1. WMo₃S₆Te₂ [No. 156], +2.4% equibiaxial strain in (0001): r²SCAN+rVV10 lattice constant a 3.337 Å, c-axis length 25.60 Å, ρ 6.185 g/cc, mean nearest-neighbour distance 2.483 Å, shortest S nearest-neighbour distance 2.426 Å, longest S bond length in the first coordination shell 2.446 Å
2. ScAgSeTe [No. 166], P = 1 GPa: r2SCAN lattice constant a 4.407 Å, c-axis length 34.91 Å, ρ 6.098 g/cc, mean nearest-neighbour distance 2.754 Å, shortest Se nearest-neighbour distance 2.664 Å, longest Se bond length in the first coordination shell 2.834 Å
3. GaAl3N3As [P3m1], -2.4% biaxial strain in the (0001) plane: r2SCAN lattice constant a 3.232 Å, ρ 4.329 g/cc, mean nearest-neighbour distance 1.967 Å, shortest N nearest-neighbour distance 1.890 Å, longest N bond length in the first coordination shell 1.982 Å
4. BaAs₂Bi [No. 12]: r2SCAN lattice constant a 12.59 Å, unit-cell parameter b 8.324 Å, c-axis length 5.264 Å, ρ 6.463 g/cc, mean nearest-neighbour distance 2.731 Å, β angle of the conventional unit cell 112.4 degrees
5. niobium gallium carbide MAX phase, +0.75% equibiaxial strain in (0001): r2SCAN lattice constant a 3.161 Å, c-axis length 13.46 Å, ρ 7.631 g/cc, mean nearest-neighbour distance 2.348 Å, shortest C nearest-neighbour distance 2.191 Å, longest C bond length in the first coordination shell 2.191 Å [expt.: unstrained Nb2GaC (Cr2AlC type, P63/mmc): a = 3.131 Å; unstrained Nb2GaC (P63/mmc): density 7.73 g/cm³ (theoretical density from lattice parameters)]
6. HfPtSe₂Te₂ [No. 12]: rVV10 lattice constant a 6.748 Å, unit-cell parameter b 3.890 Å, c-axis length 11.97 Å, ρ 8.316 g/cc, mean nearest-neighbour distance 2.742 Å, Hf–neighbour distance averaged over the 6 closest atoms 2.898 Å
7. Al3BP3Sb [P3m1]: PBEsol lattice constant a 3.777 Å, c-axis length 12.89 Å, ρ 3.194 g/cc, mean nearest-neighbour distance 2.309 Å, shortest P nearest-neighbour distance 2.245 Å, longest P bond length in the first coordination shell 2.380 Å
8. WSTe [R3m], -1.5% biaxial strain in the (0001) plane: r²SCAN+D3(BJ) lattice constant a 3.297 Å, c-axis length 20.00 Å, ρ 9.088 g/cc, mean nearest-neighbour distance 2.512 Å, shortest S nearest-neighbour distance 2.416 Å, longest S bond length in the first coordination shell 2.416 Å
9. HfTaNbC₂ [No. 44]: r2SCAN lattice constant a 3.218 Å, unit-cell parameter b 4.351 Å, c-axis length 9.844 Å, ρ 11.48 g/cc, mean nearest-neighbour distance 2.200 Å, shortest Ta nearest-neighbour distance 2.174 Å
10. SnHfO₃ [No. 160]: r2SCAN lattice constant a 5.868 Å, c-axis length 7.231 Å, ρ 7.975 g/cc, mean nearest-neighbour distance 2.058 Å, shortest Sn nearest-neighbour distance 2.212 Å, longest Sn bond length in the first coordination shell 2.212 Å
11. Nb₂Ni₄Al₃Ge₃ [No. 139]: r2SCAN lattice constant a 4.035 Å, c-axis length 19.77 Å, ρ 7.421 g/cc, mean nearest-neighbour distance 2.545 Å, shortest Nb nearest-neighbour distance 2.842 Å, longest Nb bond length in the first coordination shell 2.885 Å
12. LuF3 [Pm-3m], started as Pm-3m: r2SCAN lattice constant a 4.265 Å, ρ 4.964 g/cc, mean nearest-neighbour distance 2.133 Å, shortest interatomic distance involving Lu 2.133 Å [expt.: LuF3 (Pnma): density 8.44 g/cm³]
13. Pd₆CuAu₂Zn₃ [No. 65], P = 10 GPa: r2SCAN lattice constant a 4.049 Å, unit-cell parameter b 12.15 Å, c-axis length 6.764 Å, ρ 12.90 g/cc, mean nearest-neighbour distance 2.578 Å, shortest Pd nearest-neighbour distance 2.526 Å
14. Ti4IrAg [P4/mmm]: r2SCAN lattice constant a 3.015 Å, c-axis length 10.76 Å, ρ 8.350 g/cc, mean nearest-neighbour distance 2.751 Å, shortest Ti nearest-neighbour distance 2.677 Å, longest Ti bond length in the first coordination shell 3.415 Å
15. chalcostibite copper antimony disulfide [No. 62], P = 6 GPa: r2SCAN lattice constant a 5.908 Å, unit-cell parameter b 3.698 Å, c-axis length 14.03 Å, ρ 5.405 g/cc, mean nearest-neighbour distance 2.287 Å, shortest Cu nearest-neighbour distance 2.222 Å [expt.: CuSbS2 (Pnma): a = 6.016, b = 3.797, c = 14.499 Å (diffraction, on the paper's own axes); CuSbS2 (chalcostibite, Pnma) at ambient pressure: density 4.95 g/cm³ (natural mineral)]
16. KRbAg₂O₄ [No. 38], P = 7.5 GPa: r2SCAN lattice constant a 5.900 Å, unit-cell parameter b 3.376 Å, c-axis length 12.48 Å, ρ 5.400 g/cc, mean nearest-neighbour distance 2.133 Å, shortest O nearest-neighbour distance 1.974 Å